Calculated properties

- Hg3Cd3MgTe7 in R3m: RPBE calculated band gap 0.42 eV
- SiGe in P3m1: Tersoff (force field) (remark: without LO-TO splitting) highest zone-center phonon 515 cm⁻¹; vs experiment: Si0.5Ge0.5 (diamond-type random alloy, Fd-3m): highest zone-centre phonon = 490 cm⁻¹ (film, 300 K, Raman scattering)
- Zr2SeTe3 in P3m1: revTPSS (remark: doubtful) density of states within about 0.2 eV of the Fermi level 0.313 states/eV per atom
- RuRhAl2 in P4/mmm, +1% uniaxial strain along [110]: TPSS density of states within about 0.2 eV of the Fermi level 0.425 states/eV per atom, mean Fermi velocity 5.265 10⁵ m/s
- ZrHf3O8 in I-42m: SevenNet-l3i5 (machine-learned potential) formation energy -3.45 eV per atom
- PbFCl in P6_3/mmc, -1% [0001] uniaxial strain: PET-MAD-S 1.6 (machine-learned potential) volume 21.1 Å³ per atom; vs experiment: unstrained PbFCl (P4/nmm): volume = 20.31 Å³/atom (diffraction)
- NaInO in P4/mmm, +1.5% (001) biaxial strain: PBE+SOC calculated band gap 0.00 eV
- caesium silver bismuth bromide double perovskite: PET-OMat-S (machine-learned potential) volume 37.8 Å³ per atom